Simulation summary

crystal  symmetry  case  theory  remark  E_form [eV/atom]  lab value
NaBiZr₂O₆  Fm3̄m, #225  -  AM05  -  -2.47  -
WPt2  Immm  -  vdW-DF-cx  -  -0.36  -
AuPdSi₂  Cmcm, #63  -  DFT (PBE)  -  -0.08  -
YSb₃Te₆  -  nanosheet  DFT (PBEsol)  -  -0.39  -
PbTiCSn  P3m1, #156  -  DFT (PBE)  doubtful: it includes the strain energy of another functional's geometry  0.19  -
Au₄NCl  I4̄m2, #119  -  DFT (r2SCAN)  -  0.55  -
In₈Te₃Se₃S₂  P3m1, #156  -  PBE+D3(BJ)  -  -0.40  -
In₂NiSn  P3m1, #156  -  SevenNet-l3i5 (machine-learned potential)  -  0.02  -
Mg₃Si₂GeP₆  P31m, #157  -  LAK  doubtful: it includes the strain energy of another functional's geometry  -0.30  -
Ta₂SiGe  Pmm2, #25  -  WC  doubtful: it includes the strain energy of another functional's geometry  -0.26  -
HfTiS₄  P2₁/m, #11  -  DFT (PBEsol)  -  -1.41  -
Hf5Zr2C7  C2/m  -  MS2  doubtful: it includes the strain energy of another functional's geometry  -0.98  -
Ta₃Hf₂CrSb₂  Pm, #6  -  SevenNet-0 (machine-learned potential)  -  -0.05  -
In₃P₂As  Pmn2₁, #31  -  PBEsol+D3(BJ)  doubtful: it includes the strain energy of another functional's geometry  -0.14  -
Cs₂IrCl₃I₃  R3m, #160  -  DFT (r2SCAN)  doubtful: it includes the strain energy of another functional's geometry  -1.23  -
Al₄SbAs₃  P4̄3m, #215  -  DFT (PBE)  -  -0.40  -
In2PSb  P3m1  -  DFT (PBEsol)  doubtful: it includes the strain energy of another functional's geometry  -0.08  -
GaAlAsSb  Pmm2, #25  -  DFT (PBE)  -  -0.26  -
orthorhombic PVO₄  Cmcm, #63  -  PBE+U  -  -2.71  -
Ag2Co7Sn3  P3m1  -  PET-OMat-S (machine-learned potential)  -  0.17  -
TaRuCN  R3m, #160  -  SevenNet-l3i5 (machine-learned potential)  -  -0.18  -
Fe₂RuGa  Fm3̄m, #225  -  SevenNet-l3i5 (machine-learned potential)  -  -0.02  -
GeC₄  R3m, #160  -  DFT-LDA  doubtful: it includes the strain energy of another functional's geometry  0.79  -
SnGe2O6  C222  -  PBE+D3  doubtful: it includes the strain energy of another functional's geometry  -1.44  -
GaH₂F  P4/mmm, #123  -  DFT (PBE)  -  -0.67  -
Al₆P₅As  C222, #21  -  PET-OMAD-S (machine-learned potential)  -  -0.54  -
ZrSi5C3Ge3  Pm  -  DFT (PBEsol)  -  0.19  -
1T-molybdenum ditelluride  -  -  SevenNet-l3i5 (machine-learned potential)  doubtful: it includes the strain energy of another functional's geometry  -0.23  MoTe2 (P21/m): formation enthalpy -84 kJ/mol (powder, 298.15 K, quoted from O'Hare and Hope)
Ga₂TeSe  R3m, #160  -  PET-MAD-S 1.6+D3(BJ) (machine-learned potential)  -  -0.53  -
Hf3TiS8  I-42m  -  DFT (PBEsol)  -  -1.31  -
Sc₂AlN₃  C2/m, #12  -  DFT (r2SCAN)  doubtful: it includes the strain energy of another functional's geometry  -1.88  -
LaPb₂TaO₆  C2/m, #12  -  DFT (PBE)  doubtful: it includes the strain energy of another functional's geometry  -2.35  -